Calculated properties

Formula, Symmetry, Case, Functional, Result, experiment
Li2Sr2Mg2SiTe3, Pm, -, r2SCAN, modulus of elasticity in shear 24 GPa; Young's modulus E 59 GPa, -
Pt3PbSn5 intermetallic, C2/c, -, r2SCAN, B0 100 GPa, -
(01-12) NiHf(BO3)2 surface, R-3, -, r2SCAN+U, surface energy σ 1.0 J/m^2, -
Na7EuBe8SiO4(AsO4)7, P1, -, r2SCAN, formation energy -2.2 eV atom⁻¹, -
Ac2MgSiN4, P21/m, -, r2SCAN+rVV10, B0 128 GPa, -
indium aluminum sulfide InAlS3, P61, substitutional Zn on the In site (ZnIn), "r2SCAN, against HSE06's band edges", donor ionization energy 2.57 eV, -
C15 NbCo2, Fd-3m, -, r2SCAN, modulus of elasticity in shear 87 GPa; Young's modulus E 230 GPa, Young's modulus 290 GPa (nanoindentation)
K2Hf6N3S6, P-31m, -, r2SCAN, theoretical density 7.24 g cm⁻³; energy relative to competing phases 52 meV/atom; atomization energy per atom 6.02 eV atom⁻¹; Fermi-level density of states 0.17 per eV per atom, -
cesium titanium chloride Cs2TiCl4, C2/c, -, r2SCAN+U, modulus of elasticity in shear 8 GPa; Young's modulus E 21 GPa, -
PdTa2O7, C2/c, -, r2SCAN, theoretical density 8.39 g cm⁻³; energy relative to competing phases 31 meV/atom; atomization energy per atom 6.26 eV atom⁻¹, -
MnCo intermetallic, Pm-3m, -, r2SCAN, V/N 11 Å³ per atom, -
bismuth selenide Bi2Se3, P21/m, -, r2SCAN+rVV10, B0 30 GPa, "Bi2Se3 (R-3m): bulk modulus 32.9 GPa (powder, equation-of-state fit)"